crystal	space group	case	lab value	functional	volume [Å³/atom]
NbTi3Sb2P2	P3m1	uniaxial strain ∥ [0001]: +1.5%	-	DFT (r2SCAN)	18.3
Cd2HgTe3	P-4m2	-	-	Stillinger-Weber (force field)	33.9
Zn2Si2P2SbAs	C2	-	-	DFT (PBEsol)	21.2
Mo3Ir	Pm-3n	-	-	DFT (r2SCAN)	15.3
Ag4Cu	I4/mmm	-	-	DFT (r2SCAN)	16.1
TiNbB4	Pmma	(2+2) SL	-	r2SCAN+SOC	8.9
V4AuSiC2	P-6m2	-	-	HISS	11.5
Cd4Zn2SeS3Te2	C2	-1.5% biaxial strain in the (001) plane	-	Stillinger-Weber (force field)	25.8
Ga2SiTe	I-42d	uniaxial strain ∥ [001]: +1%	-	DFT (PBEsol)	25.6
TiTaSi4	F222	-	-	PET-OMat-S (machine-learned potential)	14.4
LuNi4Sn	F-43m	-	volume = 14.18 Å³/atom (diffraction)	hybrid DFT (HSE06)	13.9
delta-Pd2Al3	-	external pressure of 3 GPa	-	PET-OMAD-S (machine-learned potential)	15.4
Y3Ag2Ga	P4/mmm	-	-	DFT (r2SCAN)	23.5
CoAl2Si	P63/mmc	-	-	SevenNet-l3i5 (machine-learned potential)	13.3
Ta2Ru3C2N3	P3m1	-	-	DFT (PBEsol)	10.6
ScNb2Zn6	P6/mmm	-	-	DFT (PBEsol)	15.4